Computed values

MACE-MPA-0 (machine-learned potential) predicts that tin silicide (SnSi5) (space group I-4m2, #119) (-2.4% uniaxial strain along [100]) has a ΔE vs. the undeformed cell of 4.201 meV/atom and an axial stress under uniaxial loading (tensile positive) of -2.446 GPa.

r²SCAN predicts that MnSiN2 (space group Pna21) (-0.5% biaxial strain in the (010) plane) has a hole effective mass mh* harmonically averaged over directions of 1.322 m_0, a maximum atom-resolved spin moment of 4.261 μB, a ΔE vs. the undeformed cell of 0.609 meV/atom and an average in-plane stress (tensile positive) of -1.609 GPa.

GLLB-SC gives SnGe3Se2S2 (space group Pm, #6) (-1.5% biaxial strain in the (001) plane) a hole effective mass mh* harmonically averaged over directions of 0.375 m_0.

GGA-PBEsol predicts that magnesium mercury selenide (MgHgSe2) (space group P3m1, #156) (-2.25% uniaxial strain along [1-100], other dimensions held) has a computed min. direct gap of 0.253 eV.

GGA-PBE gives In3Ga3P5As (space group P3m1) (+4.5% shear strain between [1-100] and [0001]) (remark: doubtful: the gap is so narrow that the bands may be crossed or inverted) a computed min. direct gap of 0.083 eV.

r²SCAN predicts that BaCo2AsPO8 (space group R3) (remark: doubtful: the run may have ended in a false, metastable or unconverged electronic or spin state) has a DOS within ~0.4 eV of EF of 0.275 states/eV per atom, a degree of spin polarisation around EF of -100 % and a maximum atom-resolved spin moment of 2.709 μB.

r²SCAN gives HfNbO4 (space group R-3m) a lattice parameter a of 3.527 Å, a c-axis lattice parameter of 17.48 Å, a D_calc of 8.872 g/cm^3, an average nearest-neighbour interatomic distance of 2.163 Å, a shortest bond length from Hf to its first coordination sphere of 2.167 Å and a longest Hf–X distance (X = first-shell neighbor) of 2.195 Å.

r²SCAN gives Gd2SeS (space group R-3m, #166) a net spin moment of 0.00 μB/atom.

PBE+D3(BJ) predicts that TiReS3Se (space group P3m1, #156) (-2% biaxial strain in the (0001) plane) has a maximum atom-resolved spin moment of 0.254 μB, a ΔE vs. the undeformed cell of 8.782 meV/atom and an average in-plane stress (tensile positive) of -3.497 GPa.

DFT-LDA gives spinel copper cobaltite a maximum atom-resolved spin moment of 0.242 μB.

r²SCAN gives TiNbCN (space group P4/mmm, #123) (on the lattice of HfNbCN) a DOS within ~0.2 eV of EF of 0.424 states/eV per atom and an average band velocity magnitude at EF of 6.719 10⁵ m/s.

rSCAN predicts that TiNbN2 (space group P4/mmm) (+1.6% biaxial strain in the (110) plane) (remark: doubtful) has an average band velocity magnitude at EF of 7.280 10⁵ m/s.

DFT-LDA gives Pt2S2SeTe (space group Cm, #8) (-1% uniaxial strain along [100]) an average volume per atom of 19.0 Å^3/atom.

SevenNet-l3i5 (machine-learned potential) predicts that calcium copper hydride (CaCuH3) (space group Pm-3m, #221) has an average volume per atom of 9.3 Å^3/atom.

EAM (force field) gives L12 Pt3Ag (space group Pm-3m) (+1.5% biaxial strain in the (110) plane) a softest optical mode frequency at q = 0 (negative if unstable) of 92.09 cm-1.

DFT-LDA gives intermetallic Ag3Cu3Sn2 (space group Pm, #6) (+1.6% biaxial strain in the (001) plane) a DOS within ~0.2 eV of EF of 0.248 states/eV per atom.

PBE0 gives zinc germanium nitride (space group R3m, #160) (+0.75% shear strain between [11-20] and [1-100]) a computed min. direct gap of 1.006 eV. In the lab, unstrained ZnGeN2 (Pna21) shows a band gap of 3.2 eV.

WC predicts that GaPO4 (space group I-4) has a computed electronic band gap of 4.53 eV. When GaPO4 (P3121) is measured, the band gap is 7.1 eV.

GGA-PBEsol predicts that tantalum tungsten carbide (TaWC2) (space group R-3m, #166) (-3% biaxial strain in the (10-10) plane) has a DOS within ~0.2 eV of EF of 0.362 states/eV per atom, an average band velocity magnitude at EF of 7.579 10⁵ m/s, a ΔE vs. the undeformed cell of 42.76 meV/atom and an average in-plane stress (tensile positive) of -22.19 GPa.

r²SCAN gives alpha-cristobalite germanium dioxide an average volume per atom of 14.7 Å^3/atom. When GeO2 (P42/mnm) is measured, the volume is 9.26 Å³/atom (diffraction).

GGA-PBEsol predicts that rubidium vanadium oxide (RbV2O5) (space group Pmmn, #59) has a formation enthalpy of -2.43 eV/atom.

PET-OMat-S (machine-learned potential) predicts that indium aluminum sulfide (In3AlS4) (space group I-42m, #121) (remark: without LO-TO splitting) has a highest phonon wavenumber at q = 0 (without LO–TO splitting) of 417 cm-1.

GGA-PBE predicts that potassium copper zirconium sulfide (KCuZrS3) (space group Cmcm, #63) has an average volume per atom of 22.0 Å^3/atom.

GGA-PBE gives calcium strontium titanium oxide (CaSrTi2O6) (space group Pmm2, #25) a B0 of 100 GPa.

GGA-PBE predicts that a free-standing 2D crystal of manganese(II) bromide (+1.5% biaxial strain in its plane) has a computed electronic band gap of 1.69 eV.

MACE-MPA-0 (machine-learned potential) gives Ti2SiGe (space group Pmmm, #47) a B0 of 114 GPa.

DFT-LDA gives intermetallic Fe3Co2Pd5 (space group C2/m, #12) a net spin moment of 1.44 μB/atom.

HSE predicts that CSiO4 (space group P-6m2) has a computed electronic band gap of 7.40 eV.

DFT-LDA gives indium aluminum gallium selenide (InAl2GaSe6) (space group R3, #146) (remark: doubtful: the gap is so narrow that the bands may be inverted) a hole effective mass mh* harmonically averaged over directions of 0.471 m_0.

GGA-PBE predicts that sodium lithium niobium oxide (NaLiNb2O6) (space group R3, #146) has a me* of 1.47 m_0.

r²SCAN predicts that L10 FePd (space group P4/mmm) (at 5 GPa) has a net spin moment of 1.73 μB/atom. Measurements on FePd (alloy, Fm-3m) at ambient pressure find a saturation moment per atom of 1.685 μB (magnetic induction).

r²SCAN predicts that GaAl2Sb2As (space group Imm2, #44) (+1.5% biaxial strain in the (001) plane, other dimensions held) has a ΔE vs. the undeformed cell of 4.975 meV/atom and an average in-plane stress (tensile positive) of 1.923 GPa.